formula & space group & case & functional & remark & result & experimental value \\
\hline
As1 Fe1 O1 Si1 & P4mm, No. 99 & - & GGA-PBEsol & not the ground state; without LO-TO splitting & top zone-centre optical mode 475 cm⁻¹ & - \\
Mo2 V5 & I4/mmm, No. 139 & under 2.5 GPa pressure & GGA-PBEsol & - & wavenumber of the lowest-lying optical phonon at the Brillouin zone centre (negative if imaginary) 49.04 cm⁻¹ & - \\
Mg1 O3 Zn2 & I4/mmm, No. 139 & under biaxial strain of +0.8% in the (001) plane & rigid-ion Morse (force field) & - & strain energy per atom 1.199 meV atom⁻¹; mean in-plane stress σ_∥ (positive = tensile) 2.555 GPa & - \\
Si2S3O & C2 & - & HSE06+BSE & - & E_b (lowest direct exciton) 0.463 eV; refractive index at 589 nm including excitonic effects 2.281 & - \\
ordered Sr0.5Ca0.5CuGa & P-3m1, No. 164 & - & r2SCAN+D3(BJ)+SOC & - & electronic DOS in a window of about ±0.2 eV centered on the Fermi energy 0.647 states/eV per atom & - \\
As1 Mo1 N1 & C2/m, No. 12 & - & PBEsol+DMFT & - & highest long-lived on-site d-electron moment in the paramagnetic (PM) phase 0.094 Bohr magnetons; maximum instantaneous local moment of a d shell 1.726 Bohr magnetons; mass enhancement m*/m 1.087 & - \\
As2 O2 Se1 & I4/mmm, No. 139 & - & N12 & - & formation energy from the elements -0.5 eV per atom & - \\
ordered Mg0.25Cd0.5Zn0.25Te & Pmm2, No. 25 & - & PET-MAD-S 1.6 (machine-learned potential) & - & transverse elastic wave velocity in the polycrystal 1.711 km s⁻¹; elastic-constant Debye temperature T_D 178.1 K & - \\
CdSiP2 & I-42d & - & r²SCAN & - & lattice parameter along the a axis 5.694 Å; lattice constant c 10.48 Å; ρ_calc 3.956 g/cm³; mean nearest-neighbour (NN) spacing 2.334 Å & a = 5.678 Å, density = 4 g/cm³ (chalcopyrite) \\
K1 Li1 O1 & Cmce, No. 64 & shear strain of +1.5% between the [100] and [010] directions & GGA-PBEsol & doubtful: the cell may not be fully relaxed & strain energy per atom -0.005 meV atom⁻¹; τ 0.045 GPa & - \\
B3PAsSb & Imm2 & at 9 GPa & B1WC & - & computed smallest direct gap 1.308 eV & - \\
P1 Ru1 Sc2 & Amm2, No. 38 & - & PET-OMAD-S (machine-learned potential) & doubtful: it relaxed to a cell whose proportions differ from the given one's by over 8% & formation energy from the elements -1.0 eV per atom & - \\
Ru3 V2 Zn1 & P4/mmm, No. 123 & ε = -2.4% along [001], all other strain components zero & HSE12 & doubtful: the k-mesh, or the interpolation on it, may be too coarse & electronic DOS in a window of about ±0.2 eV centered on the Fermi energy 0.276 states/eV per atom & - \\
Ag1 Ga2 P1 Se2 & I-4m2, No. 119 & - & GGA-PBEsol & doubtful: the gap is so narrow that the bands may be inverted & directionally averaged hole effective mass (harmonic mean) 0.102 m_e & - \\
Ge1 Pd1 Si1 Zr1 & Pmn21, No. 31 & in the unit cell of ZrNiGeSi & HSE12s & - & electronic DOS in a window of about ±0.2 eV centered on the Fermi energy 0.200 states/eV per atom & - \\
Ir1 Lu1 & P63/mmc, No. 194 & -2.4% uniaxial deformation along [0001] & MACE-MPA-0 (machine-learned potential) & doubtful: it relaxed to a cell whose proportions differ from the given one's by over 8% & strain energy per atom 4.807 meV atom⁻¹; uniaxial stress (tension positive) -2.966 GPa & - \\
As1 Ga1 Pt2 Zr2 & I-42d, No. 122 & - & r2SCAN+rVV10 & - & volume per atom 20 Å³/atom & - \\
Pb3SnS2Te2 & P3m1 & at 6 GPa & GGA-PBEsol & - & computed E_g 0.0 eV & - \\
Ga1 Mn2 V1 & I4/mmm, No. 139 & - & r²SCAN & doubtful & volume per atom 14 Å³/atom & Ga1 Mn2 V1 (Fm-3m): volume = 14.15 Å³/atom (diffraction) \\
Al3 Si1 Sr1 & I4mm, No. 107 & - & HSE & - & formation energy from the elements -0.2 eV per atom & - \\
Ge1 N3 Sr3 & R-3, No. 148 & - & PET-MAD-S 1.6 (machine-learned potential) & - & volume per atom 19 Å³/atom & - \\
ordered In0.6Al0.4P & I-4m2, No. 119 & - & TASK & - & effective mass of electrons 0.28 m_e & - \\
ordered Cs0.5Rb0.5CaAs & P4mm, No. 99 & - & PET-MAD-S 1.6 (machine-learned potential) & without LO-TO splitting & top zone-centre optical mode 222 cm⁻¹ & - \\
F6 In1 Na1 Tl2 & I4/m, No. 87 & - & HSE & - & volume per atom 17 Å³/atom & - \\